{"formula": "Mn6 Mo6 P7", "sg": "P6̄", "xc": "DFT (PBE)", "total magnetic moment per atom [μ_B/atom]": 0.67}
{"formula": "Al2 Ir1", "sg": "P4/mmm", "xc": "revPBE", "cell volume per atom [Å3/atom]": 17.4}
{"formula": "Ge2SnTiO6", "sg": "P4mm", "xc": "MACE-MPA-0 (machine-learned potential)", "ΔHf [eV atom⁻¹]": -1.82}
{"formula": "Ga3V3N8", "sg": "P-6", "case": "+2% biaxial strain in the (0001) plane", "xc": "DFT (PBE)", "remark": "doubtful", "N(E) within ~0.4 eV of EF [states/eV per atom]": 0.156}
{"formula": "As1 Ga5 Sb4", "sg": "I4̄m2", "xc": "PET-MAD-S 1.6 (machine-learned potential)", "C44 [GPa]": 41.51, "ν_VRH": 0.244, "empirical Vickers hardness estimate [GPa]": 4.819, "polycrystalline P-wave velocity [km s⁻¹]": 4.148, "polycrystalline transverse sound velocity [km s⁻¹]": 2.415, "Debye temperature from elastic constants [K]": 263.8}
{"formula": "Cd5 Se2 Te3", "sg": "I4̄m2", "xc": "DFT (PBEsol)", "minimum optical phonon frequency ω_min at the Γ point (imaginary modes negative) [cm⁻¹]": 26.87}
{"formula": "Nb1 Ni2 Zr3", "sg": "Fd3̄m", "xc": "DFT (PBE)", "ΔHf [eV atom⁻¹]": -0.23}
{"formula": "Mo1 S1 Se1", "sg": "Cm", "case": "+1.5% (100) biaxial strain", "experiment": "Mo1 S1 Se1 (P3m1): optical gap = 1.78 eV (film, 1 layer, 0 K, photoluminescence of the neutral exciton)", "xc": "HSE06@PBE", "calculated bandgap [eV]": 1.06}
{"formula": "Mg1 S2 Se1 Zn2", "sg": "P3m1", "case": "-3% (0001) biaxial strain", "xc": "DFT (PBE)", "strain energy [meV per atom]": 16.29, "mean biaxial stress (tension positive) [GPa]": -3.938}
{"formula": "Mn2 Se4 Zn1", "sg": "Fd3̄m", "case": "+2.4% (001) biaxial strain", "xc": "DFT (PBE)", "N(E) within ~0.4 eV of EF [states/eV per atom]": 0.423, "degree of spin polarisation around EF [%]": 65.11, "largest atomic spin magnetic moment [Bohr magnetons]": 3.784, "strain energy [meV per atom]": 3.622, "mean biaxial stress (tension positive) [GPa]": 1.193}
{"formula": "Co2 Cu7 P3", "sg": "P3̄c1", "xc": "DFT (PBE)", "largest atomic spin magnetic moment [Bohr magnetons]": 0.000}
{"formula": "cubic rubidium hexaiodostannate", "experiment": "volume = 43.36 Å³/atom (diffraction)", "xc": "PET-OMat-S (machine-learned potential)", "cell volume per atom [Å3/atom]": 46.9}